mBEEF run on SnSi7C8 (space group C2), point defect Ge(C) (site 1 of 4), sublattice concentration 1/24 (remark: doubtful: it includes the strain energy of another functional's geometry) finished: substitution energy = 3.6 eV
PBEsol0 run on Li12Ta3BiO16 (space group R3m) finished: computed band gap = 5.1 eV
PET-OMat-S (machine-learned potential) run on PbCdSn2S4 (space group Imma) finished: volume = 25 Å³ per atom
r²SCAN run on Na2Li2PbSb2, slab model of the (10-11) surface, thickness: approx. 8 Å, indexing: ordered cell finished: electron affinity = 3.2 eV
PBEsol+DMFT run on FeNiB (space group Pmma) finished: largest lasting moment of a d shell in the paramagnet = 1.618 μB, largest instantaneous moment of a d shell = 2.237 μB
PET-MAD-S 1.6 (machine-learned potential) run on Hf2Ni12Si7 (space group P-3), point defect Ge(Si) (6-fold site), sublattice concentration 1/14 finished: substitution energy = 0.4 eV
WC run on CoAgCu4 (space group P4mm), (110) surface, 7.3 Å film finished: density of states within about 0.2 eV of the Fermi level = 0.652 states/eV per atom, largest spin moment on one atom = 1.817 μB
GGA-PBEsol run on Co2Sb2TeS (space group P21) finished: formation energy = -0.3 eV per atom
LDA run on Ti4SiC2S (11-20) surface (space group P-6m2), 6.2 Å thin film (remark: doubtful: it includes the strain energy of another functional's geometry) finished: surface energy = 2.7 J/m²
r²SCAN run on V2Ir3Al (110) surface (space group P4/mmm), 5.9 Å thin film finished: work function = 4.9 eV
GGA-PBEsol run on Pd3Pb2Te2 (space group Pmmn), neutral B interstitial, 28-atom cell, from the pure elements finished: formation energy = 1.9 eV
LAK run on Ti2CO (space group P4/mmm) finished: volume = 10 Å³ per atom
LDA run on SrPd4Ag (space group F-43m), Ba substituting for Sr, 1 in 4 (remark: doubtful: it includes the strain energy of another functional's geometry) finished: substitution energy = 0.7 eV
HSE run on YRu2GeP (space group I4mm), neutral Ru vacancy, 25-atom cell finished: density of states within about 0.4 eV of the Fermi level = 0.321 states/eV per atom
HSE run on delafossite CuAlO2 (space group R-3m) finished: volume = 10 Å³ per atom; vs observed: volume = 10.04 Å³/atom (diffraction)
r2SCAN+D3(BJ)-ATM+SOC run on Cu2CdSiS3Se (space group Cm), Cl substituting for S (site 1 of 2), 1 in 12 (remark: doubtful) finished: substitution energy = 1.7 eV
GGA-PBEsol run on AgSeF5 (space group Cc), point defect Cl(F) (site 5 of 5), sublattice concentration 1/20 finished: lattice constant a = 8.980 Å, lattice constant b = 7.109 Å, lattice constant c = 8.418 Å, change in volume per atom = 10.81 %
HSE03 run on Ga3NPSb (100) surface (space group Imm2), 3.7 Å thin film (remark: doubtful: it includes the strain energy of another functional's geometry) finished: surface energy = 0.4 J/m²
r²SCAN run on Sc2NbB6 (space group P6/mmm), point defect C(B), with 8.33% carbon finished: lattice constant a = 5.334 Å, lattice constant c = 3.469 Å, mean distance from the doped site to its 3 nearest neighbours = 1.725 Å, change in volume per atom = -1.530 %
HSE run on IrCo2Ga (space group F-43m) finished: density of states within about 0.2 eV of the Fermi level = 0.360 states/eV per atom, spin polarisation near the Fermi level = -36.35 %, largest spin moment on one atom = 2.085 μB
r²SCAN run on Pd3In (space group Pm-3m), point defect Au(In), sublattice concentration 1/8 finished: substitution energy = 1.6 eV
r²SCAN run on IrRhZnGa (space group F-43m) finished: density of states within about 0.4 eV of the Fermi level = 0.255 states/eV per atom
r²SCAN run on stannite Cu2ZnSiTe4 (space group I-42m), point defect Sb(Cu), sublattice concentration 1/8 finished: lattice constant a = 6.088 Å, lattice constant c = 12.04 Å, mean distance from the doped site to its 4 nearest neighbours = 2.970 Å, change in volume per atom = 4.965 %
BEEF-vdW run on PdAu3In2 (100) surface (space group C2/m), 11.9 Å thin film (remark: doubtful: it includes the strain energy of another functional's geometry) finished: surface energy = 0.7 J/m²